Simulation summary

Within PET-MAD-S 1.6 (machine-learned potential), RuNbP2 [P3m1] (at 6 GPa) is found to have a cell volume per atom of 16 Å3/atom.
Ni4CdSrO8 [Imm2, No. 44] was studied in PBE+U, where its highest spin magnetic moment among all atomic sites equals 1.990 Bohr magnetons.
Within r2SCAN, Ca2AsCl [P3m1, No. 156] (remark: doubtful) is found to have an electron effective mass m* of 0.37 m0.
Within PBEsol, a nanosheet of SnSb2Te4 is found to have a unit-cell parameter a of 4.279 angstrom, an average nearest-neighbour interatomic distance of 3.032 angstrom and a thickness d from the bottommost to the topmost atom of 11.00 angstrom.
Within PET-MAD-S 1.6 (machine-learned potential), Nb3Ta2N5 [R-3m, No. 166] (remark: without LO-TO splitting) is found to have a highest Γ-point phonon frequency of 543 cm-1.
Within MACE-MPA-0 (machine-learned potential), Sn6C5Ge [P3m1, No. 156] (remark: doubtful: it includes the strain energy of another functional's geometry) is found to have a formation energy per atom of 0.7 eV per atom.
AlB2 [P6/mmm, No. 191] (-1.5% biaxial strain parallel to (0001)) was studied in MACE-MPA-0 (machine-learned potential) (remark: without LO-TO splitting), where its highest Γ-point phonon frequency equals 695 cm-1. In experiments on unstrained AlB2 (hexagonal AlB2-type, P6/mmm), the highest zone-centre phonon is 980 cm⁻¹ (Raman scattering).
β-Y2Si2O7 [C2/m, No. 12] was studied in PBEsol0, where its theoretical smallest direct gap equals 7.143 eV.